{"formula": "hcp Pd", "sg": "P6₃/mmc", "xc": "DFT (PBEsol)", "unit-cell parameter a [Å]": 2.719, "c [Å]": 4.566, "volumetric mass density [g/cm^3]": 12.09, "⟨dNN⟩ [Å]": 2.719, "shortest interatomic contact [Å]": 2.719, "experiment": "Pd (fcc, Fm-3m): density 11.97 g/cm³"}
{"formula": "Au", "sg": "Fm3̄m", "case": "(001) face, film thickness 4.1 Å", "xc": "DFT (PBEsol)", "surface formation energy [J/m²]": 1.26, "experiment": "Au (Fm-3m): mean surface energy 1.41 J/m² (near melting point)"}
{"formula": "ordered MoSe₁.₂₅S₀.₇₅", "sg": "Cm", "case": "nanosheet, 1 layer thick", "xc": "r2SCAN+D3(BJ)", "remark": "doubtful", "VBM depth below vacuum [eV]": 5.64}
{"formula": "ordered Mg₀.₅Cd₀.₅Se₀.₂₅Te₀.₇₅", "sg": "C2", "case": "Al incorporated on the Cd sublattice (Al_Cd), substitution level 1/8", "xc": "DFT (r2SCAN)", "unit-cell parameter a [Å]": 14.24, "b [Å]": 6.394, "c [Å]": 6.395, "average bond length at the dopant site (4 nearest neighbors) [Å]": 2.691, "per-atom volume change ΔV/V0 [%]": -0.102}
{"formula": "wurtzite CdSe", "sg": "P6₃mc", "xc": "HSE06+D3(BJ)", "calculated min. direct gap [eV]": 1.511, "experiment": "band gap 1.7 eV (bulk)"}
{"formula": "fcc Yb", "sg": "Fm-3m", "case": "(001) surface, 5.4 Å film", "xc": "LAK", "remark": "doubtful", "vacuum work function [eV]": 2.45, "experiment": "Yb (Fm-3m): work function 2.5 eV (thermionic)"}
{"formula": "TiSiN₂O", "sg": "Cc", "case": "(010) face, film thickness 5.8 Å", "xc": "DFT (PBEsol)", "surface formation energy [J/m²]": 1.59}
{"formula": "HfZrTiN3", "sg": "C2", "case": "O substituting for N (site 2 of 3), 1 in 15", "xc": "DFT-LDA", "average DOS within approximately ±0.4 eV of the Fermi level [states/eV per atom]": 0.393}
{"formula": "NiAs-type ZrTe", "case": "Hf incorporated on the Zr sublattice (Hf_Zr), substitution level 1/18", "xc": "DFT (PBEsol)", "average DOS within approximately ±0.4 eV of the Fermi level [states/eV per atom]": 0.427}
{"formula": "O3-NaRuO₂", "xc": "DFT (PBE)", "maximum local spin moment [Bohr magnetons]": 0.679}
{"formula": "In₃PSb₂", "sg": "Imm2", "case": "(010) face, film thickness 13.4 Å", "xc": "DFT-LDA", "conduction band minimum below the vacuum level [eV]": 4.40}
{"formula": "InGaPAs", "sg": "R3m", "xc": "PBE0@PBE", "calculated largest Eg near the Fermi energy [eV]": 1.349, "calculated ε(lowest unoccupied) − ε(highest occupied) [eV]": 1.349}
{"formula": "β-Si₃N₄", "case": "(0001) face, film thickness 7.3 Å", "xc": "DFT (PBE)", "conduction band minimum below the vacuum level [eV]": 3.88, "experiment": "Si3N4 (amorphous): electron affinity 2.1 eV"}
{"formula": "SnSi11", "sg": "Cm", "xc": "PET-OMAD-S (machine-learned potential)", "formation energy from the elements [eV per atom]": 0.05}
{"formula": "PbSn₄Te₅", "sg": "I4/mmm", "case": "(110) face, film thickness 9.7 Å", "xc": "DFT (PBEsol)", "remark": "doubtful: it includes the strain energy of another functional's geometry", "surface formation energy [J/m²]": 0.24}
{"formula": "B2 NiAl", "sg": "Pm-3m", "case": "(110) surface, 18.2 Å film", "xc": "DFT (PBE)", "average DOS within approximately ±0.2 eV of the Fermi level [states/eV per atom]": 0.469}
{"formula": "ordered Ga₀.₂₅Al₀.₇₅P₀.₅As₀.₅", "sg": "Pm", "case": "Si incorporated on the Ga sublattice (Si_Ga), substitution level 1/4", "xc": "DFT (PBEsol)", "remark": "doubtful: the cell isn't fully relaxed", "total spin magnetic moment of the cell [Bohr magnetons]": 0.160, "maximum local spin moment [Bohr magnetons]": 0.019}
{"formula": "HfSiC₂", "sg": "R3m", "case": "neutral vacancy on the Hf sublattice (V_Hf), 28 atoms per supercell", "xc": "DFT (r2SCAN)", "total spin magnetic moment of the cell [Bohr magnetons]": 2, "maximum local spin moment [Bohr magnetons]": 0.404}
{"formula": "MoCrS₄", "sg": "P6̄m2", "case": "neutral vacancy on the S sublattice (V_S) (next to 3 Cr), 24 atoms per supercell", "xc": "rVV10", "remark": "doubtful: the moment doesn't fit the electron count, so bands are partly filled on this k-mesh", "calculated ε(lowest unoccupied) − ε(highest occupied) [eV]": 0.000}
{"formula": "Mg₃ZnN", "sg": "R3̄m", "xc": "DFT-LDA", "remark": "doubtful", "average DOS within approximately ±0.4 eV of the Fermi level [states/eV per atom]": 0.288}
{"formula": "ZrCS", "sg": "C2/m", "xc": "PET-OMat-S (machine-learned potential)", "formation energy from the elements [eV per atom]": -0.58}
{"formula": "PbSe", "sg": "Cmcm", "case": "nanosheet, 4-layer", "xc": "rev-vdW-DF2", "conduction band minimum below the vacuum level [eV]": 3.74, "experiment": "PbSe (Fm-3m): electron affinity 4.2 eV"}
{"formula": "LiNb2O5", "sg": "Pmmn", "xc": "DFT (PBEsol)", "average DOS within approximately ±0.4 eV of the Fermi level [states/eV per atom]": 0.126}
{"formula": "ZrAl3", "sg": "C2/m", "case": "neutral B interstitial, 32-atom cell", "xc": "DFT (PBE)", "average DOS within approximately ±0.4 eV of the Fermi level [states/eV per atom]": 0.315}
{"formula": "α-GeSe", "case": "nanosheet, 2-layer", "xc": "DFT-LDA", "conduction band minimum below the vacuum level [eV]": 4.03, "experiment": "GeSe (Pnma): electron affinity 4.27 eV (ionisation energy less the band gap)"}
{"formula": "ordered Sc₀.₁₂₅Al₀.₆₂₅In₀.₂₅N", "sg": "P2/m", "xc": "MACE-MPA-0 (machine-learned potential)", "formation energy from the elements [eV per atom]": -0.86}
{"formula": "K₂Hg₇", "sg": "P3̄m1", "xc": "DFT (PBEsol)", "volume [Å^3/atom]": 27.5}
{"formula": "ordered Ge₂.₅Si₀.₅C", "sg": "P3m1", "case": "(112̄0) face, film thickness 7.2 Å", "xc": "DFT (PBE)", "VBM depth below vacuum [eV]": 4.59}
{"formula": "SnSe₂", "sg": "Fd3̄m", "xc": "DFT (r2SCAN)", "aggregate compressional wave velocity VP [km s⁻¹]": 3.497, "shear sound speed (polycrystalline) [km s⁻¹]": 2.053, "θD from the mean sound velocity [K]": 225.1, "experiment": "SnSe2 (1T, CdI2-type, P-3m1): Debye temperature 180 K (powder, calorimetric, low-temperature heat capacity)"}
{"formula": "Ti2AlC MAX phase", "sg": "P63/mmc", "case": "neutral C vacancy, 32-atom cell, from the pure elements", "xc": "SevenNet-l3i5 (machine-learned potential)", "E_form [eV]": 2.67}
{"formula": "ordered LiBiSe₁.₅S₀.₅", "sg": "Imm2", "case": "(100) face, film thickness 11.2 Å", "xc": "RPBE", "conduction band minimum below the vacuum level [eV]": 3.83}
{"formula": "BiInO₃", "sg": "Pnma", "case": "(100) face, film thickness 9.1 Å", "xc": "DFT (PBEsol)", "conduction band minimum below the vacuum level [eV]": 4.22}